Computed values

We ran vdW-DF-cx on Sc5Co4Si [P4/mmm] and found that its DOS within ~0.2 eV of E_F is 0.477 states/eV per atom and its largest atomic spin magnetic moment is 0.540 μB.
We ran LDA (VWN) on LaCu6As2 [P4/mmm] and found that its DOS within ~0.2 eV of E_F is 0.373 states/eV per atom.
When In2GeO2 [I4/mmm] is calculated with BLYP, the DOS within ~0.2 eV of E_F is 0.487 states/eV per atom.
We ran r2SCAN meta-GGA on Na2AlGaSSe3 [P1] (fixed Cu2AlGaSSe3 cell) (remark: doubtful) and found that its effective mass of electrons is 0.66 m0.
We ran r2SCAN+D3(BJ) on PtNb2Se6 [C2/m] (P = 3 GPa) and found that its longest Nb bond length in the first coordination shell is 2.717 angstrom and its ΔV/V_0 is -6.052 %.
In the lab, NbC (Fm-3m) shows a volume of 11.16 Å³/atom (diffraction). When NbC [F-43m] is calculated with PET-MAD-S 1.6 (machine-learned potential), the mean atomic volume is 14.1 Å³/atom.
We ran DFT (PBEsol) on LaLiCdAs2 [P3m1] (under biaxial strain of +1.5% in the (0001) plane) and found that its mean atomic volume is 23.7 Å³/atom.
When RuMo2SiN2 [P4mm] is calculated with r2SCAN meta-GGA, the D_calc is 8.450 g cm⁻³, the nearest-neighbor distance averaged over all atoms is 2.164 angstrom, the unit-cell parameter a is 2.894 angstrom, the c-axis length is 8.188 angstrom and the mean first-shell distance at the Ru site is 2.100 angstrom.
When SnGe3Si10 [R3m] is calculated with r2SCAN meta-GGA, the mean atomic volume is 21.5 Å³/atom.
We ran r2SCAN meta-GGA on Ta2NbMo3 [I4/mmm] (under biaxial strain of -2.25% in the (001) plane) and found that its DOS within ~0.4 eV of E_F is 0.669 states/eV per atom, its strain energy is 24.69 meV atom⁻¹ and its ⟨σ_∥⟩ (tension positive) is -10.70 GPa.
When PbHg4Se5 [I-4m2] is calculated with M05-2X, the calculated lowest direct band-gap energy E_dir is 2.525 eV.
We ran TM on Sr2SiO4 [I4/mmm] and found that its effective mass of electrons is 0.54 m0.
When Co2Nb3Ge4 [C2/m] is calculated with PET-OMat-S (machine-learned potential), the Hill shear modulus is 53.15 GPa, the aggregate Young's modulus Y (VRH) is 143.8 GPa, the Poisson's ratio (Hill) is 0.353, the longitudinal wave velocity of the polycrystalline aggregate is 5.326 km s⁻¹, the aggregate shear-wave velocity V_S is 2.540 km s⁻¹ and the elastic-constant Debye temperature T_D is 341.9 K.
When CoNi6Sb [P4/mmm] is calculated with r2SCAN meta-GGA, the total magnetic moment per atom is 0.59 μB per atom.
We ran r2SCAN0 on SnSi2O6 [C222] (at 5 GPa) and found that its calculated lowest direct band-gap energy E_dir is 6.405 eV.
We ran DFT-LDA on L12 PuAl3 (remark: not the ground state) and found that its elastic stiffness c12 is 51.49 GPa, its elastic stiffness c44 is 74.76 GPa, its largest atomic spin magnetic moment is 4.677 μB, its Poisson's ratio (Hill) is 0.200, its longitudinal wave velocity of the polycrystalline aggregate is 4.921 km s⁻¹ and its aggregate shear-wave velocity V_S is 3.013 km s⁻¹.
When AgSe2Br6 [P-1] (P = 1 GPa) is calculated with rMS-RPBEl, the DOS within ~0.2 eV of E_F is 0.377 states/eV per atom.
We ran PET-OMat-S (machine-learned potential) on HfTa4N4 [I4/m] and found that its formation energy is -1.04 eV/atom.
We ran MACE-MPA-0 (machine-learned potential) on AlGa [R-3m] (under biaxial strain of -0.5% in the (0001) plane) and found that its mean atomic volume is 17.2 Å³/atom.
When RbPaF6 [Cmme] (P = 5 GPa) is calculated with r2SCAN meta-GGA (remark: doubtful), the harmonic mean of the directional hole effective masses is 6.298 m0.
When In2Al2NAs3 [Pmm2] (uniaxially strained by +2% along [001], zero transverse strain) is calculated with MACE-MPA-0 (machine-learned potential), the strain energy is 2.496 meV atom⁻¹ and the uniaxial stress σ (positive in tension) is 1.762 GPa.
We ran r2SCAN+D3(BJ) on LaFCl2 [R3m] (+1% [1-100] uniaxial strain) and found that its mean atomic volume is 23.8 Å³/atom.
When Ge2SSeTe2 [P2] is calculated with HSE06 hybrid DFT, the calculated band gap E_g is 1.10 eV.
When Si4Ge3Sn [Pmm2] (+4.5% biaxial strain in (010), no Poisson relaxation) is calculated with r2SCAN meta-GGA, the strain energy is 49.91 meV atom⁻¹ and the ⟨σ_∥⟩ (tension positive) is 7.215 GPa.
We ran DFT (PBEsol) on HgZnO2 [R-3m] (-2.4% biaxial strain in the (10-10) plane, other dimensions held) and found that its strain energy is 19.82 meV atom⁻¹ and its ⟨σ_∥⟩ (tension positive) is -9.806 GPa.
We ran PET-OMat-S (machine-learned potential) on Mg2Co2CuO5 [Amm2] (remark: without LO-TO splitting) and found that its highest-frequency Γ mode without LO–TO splitting is 728 cm^-1.
We ran MS-PBEl on Zr2TiSe3Te3 [P3m1] and found that its DOS within ~0.2 eV of E_F is 0.263 states/eV per atom.
In experiments on SiC (cubic, beta, F-43m), the formation enthalpy is -65.3 kJ/mol (298.15 K). When 2H-SiC (initially wurtzite) is calculated with DFT (PBEsol), the formation energy is -0.27 eV/atom.
When Sc9Pd11 [I4/m] (P = 4 GPa) is calculated with r2SCAN meta-GGA, the mean atomic volume is 17.0 Å³/atom.
We ran B1WC on Cu4Zn2SiGeSe6Te2 [Pm] and found that its calculated band gap E_g is 0.87 eV.
When Te [P3_121] (shear strain of +1.8% between the [11-20] and [1-100] directions) is calculated with HSE06 hybrid DFT (remark: doubtful: the cell may not be fully relaxed), the nearest-neighbor distance averaged over all atoms is 2.795 angstrom, the minimum distance from Te to its nearest neighbors is 2.795 angstrom and the longest Te bond length in the first coordination shell is 2.796 angstrom.
When Fe2Co3PtNi2 [Cmmm] is calculated with EAM (force field), the bulk modulus K is 173 GPa.